Relaxed structures from a DFT study of interstitial As in BaTiO3 (P4mm)

They can include metastable forms and reference structures, such as a clean host or a free molecule. Learned potentials proposed many of the starting structures, and made any amorphous part.

A periodic cell (AsBa26O78Ti26, charge +1), relaxed in r2SCAN with forces of up to 0.17 eV/Å left:
131
Lattice="11.9159 3.972 0 0 11.9159 -4.1134 3.972 0 12.3402" pbc="T T T"
Ti 9.812 10.026 -2.276
Ti 1.979 9.832 -2.153
Ti 5.914 9.949 -2.172
Ti 9.935 13.928 -2.165
O 1.989 7.921 -1.987
O 5.954 7.933 -2.014
O 3.986 9.886 -1.999
O 7.921 9.965 -2.048
O 5.965 11.897 -1.997
O 9.889 11.95 -2.042
O 7.952 13.933 -1.994
O 11.915 13.885 -2.006
O 2.058 11.764 -1.888
Ba 11.46 8.26 -0.292
Ba 4.095 4.036 -0.069
Ba 7.928 3.981 -0.049
Ba 3.961 7.926 -0.01
Ba 7.871 7.966 -0.049
Ba 7.911 11.936 -0.012
Ba 11.879 11.932 -0.027
O 1.939 5.924 0.11
O 5.966 5.957 0.118
O 9.928 5.988 0.065
O 1.982 9.898 0.141
O 5.971 9.898 0.146
O 9.919 13.901 0.116
O 5.929 1.993 0.15
O 9.788 10.061 0.165
Ba 4.096 11.784 0.152
As 1.549 2.867 0.881
Ti 9.823 5.996 1.929
Ti 6.019 2 1.996
Ti 1.891 5.976 1.968
Ti 5.869 5.972 1.982
O 12.207 5.984 1.973
Ti 1.959 9.893 1.982
Ti 5.963 9.902 2.024
Ti 9.867 9.993 2.017
Ti 9.895 13.916 1.972
O 5.955 3.966 2.119
O 9.996 4.007 2.095
O 4.01 6.002 2.087
O 7.997 5.95 2.084
O 5.995 7.92 2.111
O 9.955 7.929 2.083
O 1.974 7.967 2.13
O 3.978 9.902 2.129
O 11.875 9.968 2.091
O 5.962 11.89 2.125
O 9.905 11.933 2.147
O 11.903 13.903 2.102
O 7.939 9.914 2.164
O 4.066 1.909 2.269
O 2.036 4.195 2.459
Ti 2.291 1.599 2.605
Ba 7.939 3.98 4.101
Ba 3.954 7.941 4.103
Ba 7.943 7.93 4.101
Ba 11.909 7.953 4.116
Ba 3.969 11.887 4.1
Ba 7.912 11.932 4.097
Ba 11.892 11.928 4.101
Ba 11.868 3.917 4.157
Ba 4.008 4.012 4.182
O 5.966 5.954 4.209
O 9.984 5.956 4.188
O 5.952 9.848 4.174
O 9.915 9.931 4.211
O 9.925 13.915 4.203
O 13.879 13.901 4.223
O 5.97 1.985 4.266
O 13.876 10.026 4.273
O 1.962 1.977 4.37
Ti 5.943 9.964 6.028
O 5.942 11.821 6.035
Ti 9.882 13.913 6.038
Ti 5.957 2.015 6.128
Ti 5.952 5.995 6.07
Ti 9.935 5.968 6.052
Ti 9.907 9.931 6.061
Ti 13.867 9.926 6.083
Ti 13.869 13.866 6.058
O 7.948 1.993 6.23
O 5.958 3.968 6.231
O 9.924 3.973 6.208
O 7.956 5.949 6.191
O 3.971 5.966 6.221
O 11.893 5.951 6.248
O 5.961 7.9 6.219
O 9.918 7.942 6.2
O 13.883 7.965 6.25
O 3.96 9.915 6.205
O 7.94 9.91 6.207
O 11.882 9.943 6.21
O 9.906 11.926 6.207
O 13.879 11.956 6.239
O 11.905 13.919 6.216
O 3.95 1.983 6.254
O 13.894 3.967 6.258
Ti 13.899 5.925 6.277
Ba 3.95 4.008 8.183
Ba 7.935 3.991 8.182
Ba 11.88 3.952 8.214
Ba 7.936 7.936 8.173
Ba 3.968 7.954 8.168
Ba 11.872 7.956 8.185
Ba 7.955 11.892 8.173
Ba 11.86 11.96 8.161
Ba 15.833 15.839 8.169
O 5.938 1.989 8.255
O 13.86 5.94 8.278
O 5.966 5.955 8.345
O 9.909 5.962 8.328
O 9.907 9.927 8.325
O 13.84 10.008 8.258
O 13.879 13.921 8.342
O 5.955 9.919 8.352
Ti 5.907 2.048 10.137
O 3.907 2.03 10.24
Ti 13.871 5.933 10.175
Ti 5.94 5.953 10.186
Ti 9.928 5.984 10.163
O 13.777 7.987 10.176
O 15.846 10.009 10.234
O 7.947 2.014 10.272
O 5.918 3.959 10.324
O 9.92 3.975 10.328
O 13.883 4.01 10.313
O 7.922 5.948 10.338
O 11.892 5.952 10.314
O 5.914 1.552 12.009

A periodic cell (AsBa26O78Ti26, charge +3), relaxed in r2SCAN with forces of up to 0.24 eV/Å left:
131
Lattice="11.9159 3.972 0 0 11.9159 -4.1134 3.972 0 12.3402" pbc="T T T"
Ti 6.002 9.946 -2.155
Ti 9.951 9.906 -2.177
Ti 2.083 9.836 -2.109
Ti 9.835 13.802 -2.126
O 1.943 7.969 -1.998
O 5.941 7.974 -2.011
O 11.914 9.924 -2.015
O 3.939 9.985 -1.999
O 7.943 9.965 -2.021
O 5.965 11.939 -2.003
O 9.972 11.945 -2.002
O 7.964 13.937 -2.013
O 1.806 11.911 -1.769
O 11.908 14.074 -1.779
Ba 3.977 3.974 -0.066
Ba 7.964 3.97 -0.081
Ba 7.935 7.943 -0.06
Ba 11.914 7.906 -0.069
Ba 3.987 7.927 -0.021
Ba 3.97 11.913 0.016
Ba 7.924 11.9 -0.013
Ba 11.91 11.923 -0.004
O 5.953 1.983 0.114
O 1.976 5.936 0.103
O 5.969 5.934 0.089
O 9.988 5.894 0.146
O 5.956 9.918 0.09
O 9.938 9.914 0.089
O 1.93 1.929 0.181
O 2.01 9.887 0.155
O 9.89 13.867 0.162
As 11.921 3.959 1.758
Ti 5.954 1.98 1.947
Ti 5.909 5.928 1.927
Ti 1.953 5.977 1.935
Ti 5.972 9.899 1.935
Ti 9.928 9.95 1.922
Ti 2.073 2.078 1.998
Ti 9.835 6.036 1.966
Ti 2.008 9.888 1.983
Ti 9.889 13.885 1.989
O 3.951 1.943 2.108
O 1.944 3.933 2.11
O 5.949 3.949 2.094
O 3.977 5.91 2.072
O 7.977 5.89 2.088
O 1.99 7.895 2.097
O 5.977 7.9 2.063
O 9.974 7.894 2.093
O 3.985 9.891 2.106
O 7.961 9.886 2.062
O 11.919 9.904 2.087
O 5.96 11.9 2.075
O 9.922 11.867 2.101
O 7.929 13.883 2.104
O 11.903 13.853 2.136
O 13.925 15.882 2.147
O 10.11 3.965 2.324
O 11.916 5.772 2.323
Ba 3.983 11.909 3.948
Ba 3.984 7.9 4.046
Ba 7.953 11.895 4.04
Ba 3.989 3.98 4.096
Ba 7.954 3.974 4.115
Ba 7.953 7.924 4.058
Ba 11.908 7.934 4.114
O 6.008 9.878 4.126
Ba 11.887 11.88 4.06
O 13.864 13.835 4.138
O 5.962 1.991 4.207
O 5.971 5.956 4.202
O 9.924 9.909 4.215
O 13.898 9.918 4.21
O 9.91 13.881 4.222
O 2.011 2.024 4.273
O 9.898 5.986 4.281
Ba 11.912 3.982 4.579
Ti 6.017 9.86 5.938
Ti 13.842 13.824 5.943
Ti 5.972 1.989 6.047
Ti 5.96 5.95 6.039
O 3.975 9.819 6.022
Ti 9.93 9.94 6.048
Ti 13.901 9.924 6.042
O 6.068 11.935 6.019
Ti 9.92 13.896 6.048
Ti 9.89 6.019 6.108
Ti 13.93 6.01 6.103
O 3.981 2.007 6.225
O 5.965 3.993 6.186
O 3.974 5.994 6.195
O 7.927 5.979 6.236
O 5.985 7.959 6.188
O 9.909 7.962 6.241
O 13.909 7.98 6.223
O 7.934 9.914 6.192
O 11.904 9.936 6.204
O 9.9 11.917 6.21
O 13.87 11.923 6.197
O 11.912 13.877 6.19
O 9.889 3.954 6.263
O 11.902 6.001 6.26
Ba 3.971 11.917 7.317
Ba 3.974 7.981 8.149
O 6.007 2.038 8.242
Ba 3.982 4.01 8.154
Ba 7.962 4.006 8.169
Ba 11.882 3.977 8.208
Ba 7.936 7.963 8.186
Ba 11.884 7.984 8.175
Ba 7.904 11.914 8.154
Ba 11.901 11.91 8.161
O 5.948 5.984 8.34
O 9.908 5.987 8.339
O 13.868 6.025 8.258
O 9.91 9.958 8.348
O 13.906 9.959 8.338
O 5.895 9.991 8.41
O 13.954 13.955 8.396
Ti 6.021 2.036 10.044
O 3.98 2.111 10.14
O 13.789 3.984 10.138
Ti 13.839 6.015 10.062
Ti 5.949 5.934 10.165
Ti 9.904 5.975 10.173
O 7.943 2.024 10.31
O 5.983 3.987 10.3
O 9.942 3.984 10.315
O 7.936 5.985 10.327
O 11.918 6.004 10.299
O 13.877 7.966 10.306

A periodic cell (AsBa26O78Ti26, charge +5), relaxed in r2SCAN with forces of up to 0.12 eV/Å left:
131
Lattice="11.9159 3.972 0 0 11.9159 -4.1134 3.972 0 12.3402" pbc="T T T"
Ti 9.976 9.866 -2.174
Ti 6.043 9.95 -2.165
Ti 9.78 13.747 -2.153
Ti 2.143 9.784 -2.136
O 1.939 7.975 -1.993
O 5.946 7.976 -2.009
O 11.913 9.939 -2.004
O 3.946 9.997 -1.998
O 7.947 9.965 -2.017
O 5.971 11.945 -2.001
O 9.977 11.949 -2.001
O 7.961 13.949 -2.007
O 11.907 14.145 -1.956
O 1.738 11.915 -1.94
Ba 3.993 3.996 -0.078
Ba 7.931 3.982 -0.081
Ba 11.92 7.943 -0.066
Ba 7.916 7.96 -0.067
Ba 3.996 7.933 -0.014
Ba 3.99 11.911 0.034
Ba 7.922 11.899 -0.002
Ba 11.913 11.926 0.018
O 5.956 1.986 0.122
O 9.959 5.935 0.139
O 1.982 5.953 0.121
O 5.963 5.951 0.109
O 1.965 9.948 0.13
O 5.958 9.925 0.11
O 9.934 9.928 0.111
O 9.942 13.921 0.13
O 1.964 1.964 0.173
Ti 5.957 1.987 1.945
Ti 5.874 5.944 1.947
Ti 1.941 6.015 1.95
Ti 5.984 9.907 1.95
Ti 9.921 9.987 1.941
Ti 2.134 2.142 1.982
Ti 9.775 6.109 1.957
Ti 2.041 9.905 1.999
Ti 9.885 13.892 1.998
O 3.957 1.94 2.119
O 1.94 3.944 2.123
O 5.949 3.946 2.106
As 11.912 3.973 2.122
O 3.976 5.924 2.094
O 7.975 5.895 2.102
O 1.996 7.917 2.102
O 5.974 7.91 2.09
O 9.982 7.916 2.107
O 3.972 9.895 2.102
O 7.959 9.897 2.088
O 11.923 9.923 2.099
O 5.955 11.902 2.089
O 9.918 11.89 2.101
O 7.943 13.881 2.102
O 10.17 3.976 2.156
O 11.915 5.716 2.161
O 11.909 13.859 2.172
O 13.933 15.873 2.182
Ba 3.986 11.907 4.023
Ba 4 3.993 4.117
Ba 7.94 3.979 4.139
Ba 3.985 7.924 4.08
Ba 7.933 7.944 4.088
Ba 11.912 7.953 4.143
Ba 7.937 11.902 4.076
Ba 11.897 11.905 4.082
O 1.97 1.971 4.246
O 5.964 1.988 4.226
O 9.95 5.941 4.248
O 5.969 5.956 4.221
O 5.98 9.902 4.176
O 9.926 9.919 4.218
O 13.907 9.923 4.22
O 9.909 13.882 4.224
O 13.896 13.858 4.185
Ba 11.919 3.987 4.777
Ti 5.994 9.87 5.999
Ti 13.902 9.937 6.049
Ti 9.929 9.957 6.047
Ti 13.866 13.844 6.002
Ti 9.914 13.905 6.049
Ti 5.974 1.981 6.061
Ti 5.948 5.944 6.057
Ti 9.881 6.037 6.112
Ti 13.956 6.029 6.116
O 3.973 9.906 6.138
O 5.986 11.938 6.134
O 3.976 2 6.218
O 5.974 3.982 6.202
O 3.98 5.974 6.212
O 7.945 5.976 6.223
O 5.969 7.958 6.205
O 9.915 7.95 6.221
O 13.918 7.955 6.216
O 7.936 9.929 6.202
O 11.915 9.923 6.202
O 9.917 11.916 6.215
O 13.896 11.919 6.21
O 11.92 13.896 6.202
O 9.896 3.951 6.296
O 11.912 5.994 6.296
Ba 3.975 11.915 7.653
Ba 11.896 11.892 8.143
Ba 3.994 3.987 8.179
Ba 7.954 3.99 8.189
Ba 3.98 7.943 8.153
Ba 7.958 7.949 8.177
Ba 11.905 7.966 8.186
Ba 7.945 11.913 8.152
O 5.983 2.011 8.288
Ba 11.899 3.978 8.277
O 5.957 5.979 8.346
O 9.911 5.988 8.341
O 13.904 6.001 8.3
O 9.923 9.949 8.345
O 13.911 9.944 8.344
O 5.928 9.966 8.385
O 13.922 13.929 8.377
Ti 5.992 1.992 10.1
Ti 13.865 5.975 10.116
O 13.879 3.988 10.247
Ti 5.964 5.9 10.17
Ti 9.91 5.984 10.171
O 3.983 2.028 10.256
O 7.938 2.005 10.324
O 5.965 3.991 10.318
O 9.935 3.985 10.322
O 7.934 5.991 10.332
O 11.927 5.987 10.312
O 13.899 7.965 10.322

A periodic cell (AsBa26O78Ti26, atomic moments summing to 0.7 μB), relaxed in r2SCAN:
131
Lattice="11.9159 3.972 0 0 11.9159 -4.1134 3.972 0 12.3402" pbc="T T T"
Ti 9.915 9.941 -2.169
Ti 5.979 9.894 -2.093
Ti 1.982 10.024 -2.111
Ti 9.896 13.861 -2.093
O 1.996 7.886 -1.998
O 5.981 7.921 -1.989
O 4.002 9.893 -1.994
O 7.961 9.919 -1.986
O 11.918 9.921 -2.025
O 5.965 11.894 -1.992
O 9.921 11.9 -1.983
O 7.938 13.891 -1.975
O 11.902 13.869 -1.998
O 1.994 11.826 -1.803
As 1.977 1.584 -0.089
Ba 4.155 4.066 -0.078
Ba 11.758 8.034 -0.091
Ba 7.937 3.966 -0.023
Ba 3.971 7.92 -0.01
Ba 7.958 7.923 -0.015
Ba 3.998 11.893 0.018
Ba 7.938 11.902 -0.014
Ba 11.939 11.89 -0.018
O 5.941 1.978 0.136
O 9.965 5.943 0.11
O 6.009 5.98 0.127
O 1.995 9.873 0.128
O 5.978 9.893 0.101
O 9.914 9.951 0.118
O 9.939 13.886 0.094
O 2 5.896 0.178
O 1.998 3.132 0.687
Ti 5.943 1.998 2.003
Ti 1.993 5.919 2.025
Ti 5.972 5.981 1.985
Ti 9.951 5.953 1.971
Ti 1.988 9.879 1.964
Ti 5.966 9.924 1.966
Ti 9.933 9.928 1.966
Ti 9.938 13.884 1.95
O 5.981 3.971 2.11
O 9.934 3.966 2.118
O 4.022 5.975 2.121
O 7.979 5.96 2.117
O 5.989 7.945 2.112
O 9.939 7.948 2.099
O 1.999 7.958 2.138
O 3.994 9.918 2.103
O 7.957 9.926 2.11
O 11.907 9.943 2.116
O 5.973 11.898 2.062
O 9.934 11.923 2.104
O 7.965 13.901 2.065
O 11.922 13.896 2.094
O 3.961 1.993 2.192
O 11.935 5.968 2.185
Ti 1.997 2.118 2.324
O 2.004 4.153 2.665
Ba 7.952 3.985 4.089
Ba 11.904 3.953 4.126
Ba 3.999 7.956 4.103
Ba 7.953 7.951 4.093
Ba 3.97 11.886 4.056
Ba 7.956 11.899 4.056
Ba 11.909 11.913 4.081
O 5.967 1.986 4.188
Ba 4.052 4.025 4.181
O 5.99 5.987 4.229
O 9.933 5.964 4.232
Ba 11.869 7.977 4.173
O 5.973 9.906 4.203
O 9.931 9.935 4.22
O 9.955 13.897 4.182
O 13.897 13.887 4.21
O 1.98 1.972 4.267
O 13.911 10.081 4.304
Ti 9.914 13.899 6.024
Ti 13.865 13.859 6.042
Ti 5.985 2 6.057
Ti 5.983 6.014 6.086
Ti 9.942 5.957 6.072
Ti 9.943 9.915 6.06
Ti 5.958 10.002 6.064
Ti 13.906 9.952 6.098
O 5.964 11.883 6.076
O 3.961 1.993 6.199
O 5.986 3.983 6.204
O 9.938 3.973 6.21
O 13.905 3.977 6.227
Ti 13.918 5.943 6.155
O 3.991 5.989 6.238
O 7.966 5.975 6.225
O 11.914 5.965 6.226
O 5.98 7.94 6.236
O 9.934 7.957 6.228
O 13.904 7.969 6.224
O 3.967 9.922 6.211
O 7.97 9.929 6.224
O 11.912 9.949 6.234
O 9.946 11.922 6.207
O 11.92 13.902 6.202
O 13.898 11.956 6.272
O 5.968 1.962 8.09
Ba 3.956 4.025 8.149
Ba 7.982 4.013 8.142
Ba 11.917 3.961 8.188
Ba 3.992 7.968 8.21
Ba 7.944 7.965 8.207
Ba 11.924 7.955 8.198
Ba 8.182 11.743 8.234
Ba 11.909 11.927 8.213
Ba 15.648 15.693 8.217
O 5.975 5.975 8.322
O 9.943 5.975 8.321
O 13.881 5.955 8.273
O 13.897 9.962 8.336
O 9.984 9.878 8.376
O 5.964 10.006 8.358
O 13.839 13.858 8.382
Ti 5.96 2.104 9.913
Ti 13.921 5.943 10.14
O 3.956 2.003 10.16
O 7.964 2.006 10.181
O 5.962 3.933 10.204
Ti 5.974 6.019 10.164
Ti 9.968 5.972 10.157
O 9.969 3.969 10.294
O 13.887 3.983 10.308
O 7.962 5.946 10.318
O 11.924 5.956 10.309
O 13.878 7.938 10.289

A periodic cell (AsBa26O78Ti26, charge +4, atomic moments summing to 0.8 μB), relaxed in r2SCAN with forces of up to 0.11 eV/Å left:
131
Lattice="11.9159 3.972 0 0 11.9159 -4.1134 3.972 0 12.3402" pbc="T T T"
Ti 6.024 9.948 -2.159
Ti 9.964 9.885 -2.173
Ti 2.115 9.805 -2.119
Ti 9.808 13.775 -2.135
O 1.94 7.97 -1.993
O 5.942 7.974 -2.008
O 11.911 9.93 -2.006
O 3.941 9.989 -1.996
O 7.944 9.965 -2.017
O 5.967 11.941 -1.999
O 9.974 11.948 -2
O 7.964 13.944 -2.009
O 1.771 11.912 -1.823
O 11.909 14.109 -1.835
Ba 3.985 3.985 -0.07
Ba 7.947 3.975 -0.08
Ba 7.922 7.95 -0.061
Ba 11.915 7.922 -0.066
Ba 3.991 7.928 -0.015
Ba 3.978 11.911 0.025
Ba 7.921 11.898 -0.006
Ba 11.909 11.922 0.01
O 5.953 1.983 0.118
O 1.977 5.943 0.113
O 5.965 5.941 0.101
O 9.975 5.909 0.149
O 1.992 9.909 0.148
O 5.955 9.919 0.1
O 9.934 9.919 0.101
O 1.942 1.94 0.181
O 9.909 13.886 0.15
Ti 5.955 1.982 1.947
As 11.919 3.966 1.915
Ti 5.888 5.935 1.939
Ti 1.942 5.996 1.944
Ti 5.974 9.902 1.943
Ti 9.921 9.97 1.933
Ti 2.104 2.112 1.992
Ti 9.801 6.071 1.965
Ti 2.021 9.896 1.991
Ti 9.887 13.892 1.993
O 3.952 1.942 2.115
O 1.941 3.936 2.118
O 5.948 3.946 2.103
O 3.976 5.916 2.085
O 7.975 5.889 2.097
O 1.992 7.903 2.103
O 5.974 7.902 2.078
O 9.976 7.901 2.102
O 3.979 9.89 2.106
O 7.959 9.889 2.076
O 11.919 9.91 2.094
O 5.955 11.898 2.082
O 9.917 11.875 2.104
O 7.933 13.879 2.106
O 11.905 13.853 2.153
O 13.928 15.877 2.162
O 10.143 3.97 2.273
O 11.916 5.742 2.271
Ba 3.982 11.907 3.986
Ba 3.996 3.988 4.109
Ba 7.946 3.976 4.129
Ba 3.982 7.911 4.065
Ba 7.942 7.933 4.075
Ba 11.908 7.942 4.131
O 5.992 9.889 4.149
Ba 7.944 11.897 4.061
Ba 11.887 11.888 4.072
O 5.961 1.988 4.217
O 5.969 5.956 4.213
O 9.922 9.911 4.219
O 13.9 9.919 4.216
O 13.875 13.844 4.16
O 9.908 13.88 4.222
O 1.994 2.003 4.263
O 9.915 5.969 4.271
Ba 11.91 3.985 4.669
Ti 5.957 5.946 6.05
Ti 6.003 9.864 5.966
Ti 9.929 9.949 6.049
Ti 13.903 9.926 6.046
Ti 13.851 13.831 5.969
Ti 9.915 13.9 6.048
Ti 5.975 1.984 6.056
Ti 9.888 6.032 6.113
Ti 13.944 6.017 6.109
O 3.97 9.861 6.074
O 6.024 11.936 6.072
O 3.976 2.002 6.224
O 5.968 3.986 6.195
O 3.973 5.985 6.205
O 7.93 5.976 6.233
O 5.974 7.958 6.198
O 9.907 7.958 6.235
O 13.912 7.969 6.222
O 7.93 9.922 6.199
O 11.906 9.929 6.204
O 9.905 11.917 6.214
O 13.879 11.922 6.205
O 11.912 13.885 6.197
O 9.888 3.949 6.279
O 11.9 6 6.278
Ba 3.967 11.917 7.468
Ba 3.987 3.999 8.169
Ba 7.956 3.998 8.181
Ba 11.887 3.977 8.241
Ba 3.976 7.962 8.153
Ba 7.945 7.956 8.183
Ba 11.892 7.976 8.18
Ba 7.924 11.912 8.158
Ba 11.897 11.901 8.154
O 5.993 2.024 8.264
O 5.951 5.981 8.346
O 9.907 5.987 8.341
O 13.881 6.013 8.275
O 9.915 9.953 8.348
O 13.906 9.953 8.344
O 5.905 9.981 8.403
O 13.943 13.947 8.393
Ti 6.005 2.012 10.071
Ti 13.846 5.995 10.083
O 3.976 2.068 10.192
O 13.83 3.985 10.184
Ti 5.955 5.913 10.17
Ti 9.905 5.978 10.174
O 7.936 2.014 10.319
O 5.971 3.986 10.313
O 9.936 3.983 10.32
O 7.932 5.987 10.332
O 11.92 5.996 10.307
O 13.885 7.963 10.315

A periodic cell (AsBa12O36Ti12, charge +3), relaxed in r2SCAN with forces of up to 0.26 eV/Å left:
61
Lattice="-3.972 -7.944 -4.1134 3.972 -7.944 4.1134 -7.944 3.972 4.1134" pbc="T T T"
Ba -3.98 -7.904 -3.159
Ti -5.995 -5.848 -2.061
O -3.904 -10.032 -1.86
O -6.083 -7.948 -1.856
O -1.853 -7.92 -1.854
O -3.97 -5.808 -1.84
O -5.96 -9.935 0.044
Ba -8.039 -3.95 -0.025
Ba -3.975 -3.934 -0.033
O -1.942 -9.98 0.136
Ba -3.956 -7.909 0.075
O -6.021 -5.941 0.099
O -1.921 -5.915 0.092
O -5.975 -1.947 0.067
O -1.959 -13.923 0.222
O -9.966 -5.913 0.204
O -1.919 -1.918 0.16
Ti -5.882 -9.848 1.84
Ti -1.999 -5.97 1.921
Ti -6.047 -5.943 1.916
Ti -6.006 -1.979 1.893
Ti -1.983 -9.922 1.952
Ti -9.896 -5.999 2.03
O -3.956 -5.992 2.03
O -6.013 -3.962 2.028
O -3.991 -1.979 2.046
Ti -2.059 -1.997 1.999
Ti -9.845 -1.942 2.043
O -5.987 0.045 2.045
O -4.026 -13.836 2.102
O -4.007 -9.953 2.064
O 0.04 -9.915 2.08
O -9.854 -8.002 2.104
O -6.007 -7.993 2.055
O -1.975 -7.965 2.061
O -7.926 -6 2.114
O 0.058 -5.997 2.06
O -1.97 -3.987 2.073
O -7.921 -1.92 2.087
O -9.849 0.063 2.099
O -2.018 -11.885 2.154
Ba -4.009 -3.996 3.708
Ba -3.98 -7.95 4.021
Ba -7.956 -8.048 4.083
Ba 0.095 -7.952 4.053
O -5.991 -6.007 4.13
O -1.924 -6.001 4.109
Ba -7.939 -3.976 4.077
Ba 0.016 -3.989 4.062
O -5.985 -1.939 4.124
Ba -4.015 0.021 4.053
Ba -7.953 0.118 4.091
O -5.993 -9.949 4.318
Ti -1.887 -6.057 5.921
Ti -6.057 -6.048 5.949
Ti -6.053 -1.906 5.933
O -3.958 -5.8 6
O -5.79 -3.978 6.046
O -2.14 -3.985 6.049
O -3.968 -2.172 6.059
As -3.952 -4.003 6.561

A periodic cell (AsBa12O36Ti12, charge +3), relaxed in r2SCAN with forces of up to 0.30 eV/Å left:
61
Lattice="-3.972 -7.944 -4.1134 3.972 -7.944 4.1134 -7.944 3.972 4.1134" pbc="T T T"
Ba -3.922 -7.965 -3.893
O -5.979 -7.922 -2.051
O -3.98 -9.893 -1.993
O -1.943 -7.95 -1.995
O -7.956 -5.963 -1.977
Ti -6.097 -5.99 -2.033
O -3.915 -5.96 -2.031
O -1.951 -3.956 -2.018
O -2.072 -11.852 -1.947
Ba -4.022 -7.992 -0.064
Ba -3.992 -4.011 -0.143
O -6.021 -6.024 0.012
O -1.921 -6.017 -0.019
Ba -7.976 -3.975 -0.019
O -1.957 -1.984 0.035
O -2.132 -13.792 0.141
Ba 0.024 -11.888 0.051
O -1.975 -9.939 0.097
O -6.107 -9.974 0.216
O -9.94 -5.978 0.159
Ti -2.008 -6.126 1.773
Ti -5.998 -1.968 1.803
Ti -1.992 -2.017 1.834
Ti -1.944 -9.978 1.931
O -3.948 -6.154 1.865
Ti -6.076 -6.01 1.863
O -1.851 -3.959 1.898
Ti -5.87 -9.887 2.038
O -1.927 -7.961 2.039
Ti -9.957 -5.901 1.989
O -5.98 -4.046 1.957
Ti -9.937 -2.013 1.966
O -3.955 -1.996 1.972
O -2.001 -11.896 2.114
O -3.997 -9.901 2.072
O 0.026 -9.925 2.09
O -6.016 -7.963 2.125
O -7.94 -6.007 2.093
O -0.077 -5.929 2.115
O -7.871 -2.016 2.123
O -5.95 -0.08 2.118
O -5.969 -11.927 2.187
O 1.969 -7.871 2.423
Ti 1.673 -5.666 2.407
O -8.037 -9.895 2.459
Ba -3.822 -4.19 3.286
Ba -7.916 -0.014 4.046
O -2.023 -9.909 4.117
Ba -0.08 -7.952 4.14
Ba -3.983 -7.919 4.071
Ba -7.856 -4.002 4.055
Ba -4.039 -0.081 4.08
O -5.901 -9.924 4.236
Ba -0.166 -3.87 4.174
O -2.003 -5.97 4.255
O -5.896 -5.89 4.262
O -5.683 -2.258 4.622
As -4.577 -3.336 5.63
Ti -5.941 -6.063 6.103
Ti -2.087 -5.882 6.085
O -3.972 -5.97 6.268
